Compound  Symmetry  Case  Theory  Remark  Theoretical Eg [eV]  measured
rhombohedral Bi₂Se₃  -  -  PBE+D3(BJ)  doubtful: the gap is so narrow that the bands may be crossed or inverted  0.13  band gap 0.27 eV (tetradymite, 298 K)
In₄TeSe₂S  -  two-dimensional (2D) nanosheet  revPBE+D3(BJ)  -  1.53  -
monoclinic BiS₂  C2/m  (001) surface, 13.2 Å thick  PW91  -  1.15  BiS2 (monoclinic high-pressure phase, C2/m): band gap 1.1 eV (powder, UV-Vis-NIR spectroscopy)
MgCd₂Zn₃O₆  -  (101̄0) thin film, film thickness ca. 10 Å, Miller–Bravais indices {11-20} in the underlying hexagonal lattice  DFT-PBE  -  1.12  -
Mo  Im-3m  (001) surface, 9.5 Å film  optB88-vdW  -  0.00  bulk Mo (Im-3m): band gap 0 eV (a metal, no gap)
FeSi-type OsSi  P213  (001) surface, 7.2 Å film  DFT-r2SCAN  -  0.00  bulk OsSi (cubic FeSi type, P213): band gap 0.34 eV (300 K)
Mo4STe7  Pm  sheet, 1 layer  PBE+D3(BJ)  -  0.00  -
monoclinic W₂MoS₆  Cm  two-dimensional (2D) nanosheet, 2-layer slab  HSE06@PBE  -  1.87  -
Nb3Br8  R-3m  -  DFT-HSE06  -  0.17  optical gap 0.37 eV (layer-dimerized low-temperature phase, single crystal, FTIR transmission spectroscopy)
CdPb₂Br₆  -  two-dimensional (2D) nanosheet  HSE06@PBE  -  3.86  -
orthorhombic Al₃B₂P₅  Imm2  -  HSE06@PBE  -  1.30  -
monoclinic ZrO2  P21/c  (010) surface, 10.4 Å film  HSE06@PBE  -  3.41  bulk ZrO2 (P21/c): band gap 5.5 eV
Pd5Ni  P-3m1  -  DFT-PBE  -  0.00  -
natrite (Na₂CO₃)  -  -  HSE06@PBE  -  5.67  -
MoIr  P-6m2  (11-20) surface, 5.5 Å film  DFT (LDA)  -  0.00  bulk MoIr (Pmma): band gap 0 eV (a metal, no gap)
rhombohedral TiHfCN  R3m  (112̄0) surface, 4.7 Å thick  DFT-PBEsol  -  0.00  -